First-principles data

Calculations on Cu2Ga2Te3S (space group C2) with PBEsol yield a lowest q = 0 optical phonon frequency ν$_{opt}$ (minus sign if imaginary) of 59.65 1/cm. With r²SCAN+D3(BJ), we obtain for ceria (CeO$_{2}$) (+3% shear strain between [001] and [110]) a computed direct band gap of 2.319 eV. In the lab, unstrained CeO2 (cubic fluorite, Fm-3m) shows a smallest direct gap of 3.27 eV (powder, UV-vis absorption). Calculations on Ag$_{3}$TeF (space group R3) with r2SCAN yield a computed bandgap of 0.69 eV. Calculations on MgInAlO4 (space group R3m) (+1% uniaxial strain along [0001]) with PBEsol0 yield a computed bandgap of 4.91 eV. With PET-MAD-S 1.6 (machine-learned potential), we obtain for Ti$_{2}$Rh (space group I4/mmm) (-1% biaxial strain in the (100) plane) a strain energy per atom of 1.647 meV/atom and an average in-plane normal stress (+ tensile, − compressive) of -1.861 GPa. With r2SCAN, we obtain for MoPd4 (space group R-3m) (+1.5% biaxial strain in the (0001) plane, other dimensions held) (remark: without LO-TO splitting) a maximum zone-center phonon frequency (no LO-TO splitting) of 232 1/cm. Calculations on Zr4RhGe (space group I422) with OFR2 yield a computed bandgap of 0.00 eV. Calculations on CuAgBa₂Te₂F₂ (space group P4̄m2) with r2SCAN yield a computed bandgap of 1.77 eV. With SCAN, we obtain for Sc$_{2}$PdSi$_{2}$ (space group P4/mbm) a ΔH$_{f}$ of -0.99 eV atom⁻¹. With SevenNet-0 (machine-learned potential), we obtain for KAuSi$_{2}$ (space group P4/mmm) (remark: without LO-TO splitting) a maximum zone-center phonon frequency (no LO-TO splitting) of 718 1/cm. Calculations on Cs$_{2}$CaCdBi$_{2}$ (space group P$\bar{4}$m2) with N12 yield an atomic volume of 41.5 Å³/atom. With r2SCAN, we obtain for ordered Al$_{0.5}$Ga$_{0.5}$N (space group P3m1) (4 + 4 superlattice) an isotropic average of the lattice thermal conductivity tensor at 300 K of 132.4 W/m·K, a lattice contribution to the thermal conductivity normal to the c axis at 300 K of 168.7 W/m·K, a κ$_{L}$,c(300 K) of 59.89 W/m·K and a Tr(κ$_{L}$)/3 at 300 K with zero isotopic mass variance of 144.6 W/m·K. With HSE06, we obtain for Sn$_{4}$S$_{5}$ (space group I4/m) (-1.2% biaxial strain in the (110) plane) an atomic volume of 24.1 Å³/atom. With LDA, we obtain for LuZrPd$_{2}$Sb$_{2}$ (space group P$\bar{3}$m1) a computed bandgap of 0.00 eV. With PBEsol, we obtain for Hf$_{4}$VRu (space group P4/mmm) (remark: not the ground state) a lowest q = 0 optical phonon frequency ν$_{opt}$ (minus sign if imaginary) of 44.38 1/cm. With r²SCAN+D3(BJ), we obtain for As$_{4}$O$_{2}$SeS$_{3}$ (space group P1) a theoretical density of 3.976 g/cc, a ⟨d$_{NN}$⟩ of 2.101 angstrom, an a of 4.389 angstrom, a lattice parameter b of 5.530 angstrom, a c of 8.876 angstrom and a mean separation ⟨d⟩ between sulfur and its 2 closest neighbors of 2.298 angstrom. With revTPSS, we obtain for Mn$_{2}$GaGe (space group Fm$\bar{3}$m) a ΔH$_{f}$ of -0.10 eV atom⁻¹. Calculations on W$_{2}$Al (space group I4/mmm) (on the lattice of V2Al) with PBEsol (remark: without LO-TO splitting) yield a maximum zone-center phonon frequency (no LO-TO splitting) of 389 1/cm. Calculations on Mg$_{3}$HgS$_{2}$Te$_{2}$ (space group P3m1) with r2SCAN yield an atomic volume of 28.4 Å³/atom. Calculations on Li$_{4}$CuNI$_{2}$ (space group Immm) with LDA yield an atomic volume of 18.7 Å³/atom. With r²SCAN+SOC, we obtain for Pd$_{2}$CuSn (space group I4/mmm) a ΔH$_{f}$ of -0.38 eV atom⁻¹. With PBEsol, we obtain for KLi$_{2}$VO$_{4}$ (space group I$\bar{4}$2m) a G$_{H}$ of 29.36 GPa, an E$_{Hill}$ of 74.97 GPa, a C$_{11}$ of 112.4 GPa, a C$_{12}$ of 47.84 GPa and a C$_{13}$ of 33.28 GPa. Calculations on MgGa2 (space group P-62m) with PBEsol yield an atomic volume of 18.5 Å³/atom. In experiments on MgGa2 (P63/mmc), the volume is 19.01 Å³/atom (diffraction). With MACE-MPA-0 (machine-learned potential), we obtain for In$_{5}$AlAs$_{2}$Sb$_{4}$ (space group P3m1) (-1% biaxial strain in the (0001) plane) (remark: without LO-TO splitting) a maximum zone-center phonon frequency (no LO-TO splitting) of 304 1/cm. With rVV10, we obtain for Te$_{4}$Sb$_{3}$AsCl$_{4}$ (space group Cm) (-2% biaxial strain in the (001) plane) a longest Te bond length in the first coordination shell of 3.102 angstrom and an out-of-plane strain normal to (001) of 2.174 %. With LMBJ, we obtain for ordered MgSe$_{0.5}$Te$_{0.5}$ (space group P3m1) (-1.5% biaxial strain in the (0001) plane) a computed direct band gap of 2.845 eV. With PET-OMAD-S (machine-learned potential), we obtain for Ti$_{2}$Cu$_{2}$InGa (space group P$\bar{6}$m2) (remark: without LO-TO splitting) a maximum zone-center phonon frequency (no LO-TO splitting) of 257 1/cm. With HSE06, we obtain for Sc$_{2}$InGaO$_{6}$ (space group P$\bar{3}$m1) (-1% uniaxial strain along [0001]) an a of 3.376 angstrom, a c of 12.29 angstrom, a theoretical density of 5.069 g/cc, a ⟨d$_{NN}$⟩ of 2.060 angstrom, a minimum distance from O to its nearest neighbors of 1.949 angstrom and a longest O bond length in the first coordination shell of 2.207 angstrom. Calculations on LaAuS$_{2}$ (space group C2/m) with MACE-MPA-0 (machine-learned potential) yield a ΔH$_{f}$ of -1.35 eV atom⁻¹. With mBJ, we obtain for CsSnCO3F (space group P-6m2) a hole eff. mass (directional harmonic avg.) of 0.660 m_e. Calculations on BaPdZn$_{2}$In (space group Imm2) (at 2 GPa) with rev-vdW-DF2 yield a DOS near E$_{F}$ (about ±0.2 eV) of 0.551 states/eV per atom. Calculations on MgPb$_{2}$SnTe$_{4}$ (space group C2/m) (at 3 GPa) with r2SCAN yield a computed direct band gap of 0.847 eV.